According to r2SCAN, Cu3Mn4ThO12 (Im-3) has a largest atomic magnetic moment of 2.95 μ_B, a spontaneous magnetization of 0.65 T and a magnitude of the spin polarization at the Fermi level of 100 %. Experimentally, Cu3Mn4ThO12 (Im-3) has a saturation moment per atom of 0.47 μB (perovskite-like, powder, neutron diffraction).

According to r2SCAN+U, Sr2CoTeO6 (P21/c) has a largest atomic magnetic moment of 2.61 μ_B, a spontaneous magnetization of 0.00 T and an energy advantage of parallel spin alignment over the best alternative arrangement of -13 meV per magnetic atom. In experiments on it, the ordered moment is 2.25 μB (for Co, 4 K, neutron powder diffraction).

According to r2SCAN, BaCrS2 (P4/nmm) (remark: the magnetic order is undecided) has a largest atomic magnetic moment of 3.31 μ_B, a spontaneous magnetization of 0.00 T, a magnitude of the spin polarization at the Fermi level of 0.00 % and an energy advantage of parallel spin alignment over the best alternative arrangement of -4 meV per magnetic atom.

According to r2SCAN+rVV10, Nb4 Ni1 S8 (P6_3/mmc, hexagonal) has a largest atomic magnetic moment of 1.20 μ_B, a spontaneous magnetization of 0.09 T, a magnitude of the spin polarization at the Fermi level of 6 % and an energy advantage of parallel spin alignment over the best alternative arrangement of 29 meV per magnetic atom.

At the r2SCAN level, Co5 Fe6 Mn1 (Cmmm, orthorhombic) shows a largest atomic magnetic moment of 3.08 μ_B, a spontaneous magnetization of 2.47 T, a magnitude of the spin polarization at the Fermi level of 45 % and an energy advantage of parallel spin alignment over the best alternative arrangement of 58 meV per magnetic atom.

According to r2SCAN+rVV10, Cr1 Se4 W1 (P-6m2, hexagonal) (remark: the magnetic order is undecided) has a largest atomic magnetic moment of 2.19 μ_B, a spontaneous magnetization of 0.00 T and a magnitude of the spin polarization at the Fermi level of 0.00 %.

According to r2SCAN+U, orthorhombic TbMnO3 (remark: 4f moments left out) has a largest atomic magnetic moment of 3.34 μ_B, a spontaneous magnetization of 0.82 T and an energy advantage of parallel spin alignment over the best alternative arrangement of 4 meV per magnetic atom.

According to r2SCAN, Mn1 Ru3 Y2 (P6_3/mmc, hexagonal) has a largest atomic magnetic moment of 3.65 μ_B, a spontaneous magnetization of 0.26 T, a magnitude of the spin polarization at the Fermi level of 28 % and an energy advantage of parallel spin alignment over the best alternative arrangement of 33.5 meV per magnetic atom.